DFT (r2SCAN) gives rhombohedral LaPd2Cd in R-3m a density of electronic states g(E) within roughly 0.2 eV on either side of the Fermi level of 0.494 states/eV per atom, an average electron speed at the Fermi level of 5.298 10⁵ m/s, an intraband plasma frequency ω_p (isotropic average) of 4.738 eV, an ω_p (basal plane) of 5.354 eV, a Drude ħω_p (c-axis component) of 3.164 eV and a directionally averaged resistivity–mean free path product of 14.46 10⁻¹⁶ Ω m².
DFT-PBEsol predicts that orthorhombic BaZrSe3 in Cmmm (fixed BaZrS3 cell) has a density of electronic states g(E) within roughly 0.2 eV on either side of the Fermi level of 0.081 states/eV per atom.
DFT-PBEsol gives La2PtCu in Amm2 a density of electronic states g(E) within roughly 0.2 eV on either side of the Fermi level of 0.952 states/eV per atom and an average electron speed at the Fermi level of 3.483 10⁵ m/s.
r²SCAN+rVV10 predicts that Sr2IrNi in R3m has a density of electronic states g(E) within roughly 0.2 eV on either side of the Fermi level of 1.261 states/eV per atom and an average electron speed at the Fermi level of 2.268 10⁵ m/s.
SCAN+rVV10 predicts that rhombohedral RuCo2Ni2 in R-3m has a density of electronic states g(E) within roughly 0.2 eV on either side of the Fermi level of 1.074 states/eV per atom, a spin polarization near the Fermi level of -40.01 % and a highest spin moment of any atom of 1.918 Bohr magnetons.
DFT (r2SCAN) predicts that tetragonal LaMnGe in P4/nmm (remark: doubtful: it relaxed to a cell whose proportions differ from the given one's by over 8%) has a density of electronic states g(E) within roughly 0.2 eV on either side of the Fermi level of 0.466 states/eV per atom, a spin polarization near the Fermi level of -55.61 % and a highest spin moment of any atom of 4.042 Bohr magnetons. As measured, it has an ordered moment of 2.41 μB (for Mn, 280 K, neutron powder diffraction).
hybrid DFT (HSE06) gives TaMo2Si2C5 in P3m1 (remark: doubtful: the k-mesh, or the interpolation on it, may be too coarse) a density of electronic states g(E) within roughly 0.2 eV on either side of the Fermi level of 0.242 states/eV per atom.
DFT (r2SCAN) predicts that Hf2PbC in P63/mmc has a density of electronic states g(E) within roughly 0.2 eV on either side of the Fermi level of 0.362 states/eV per atom.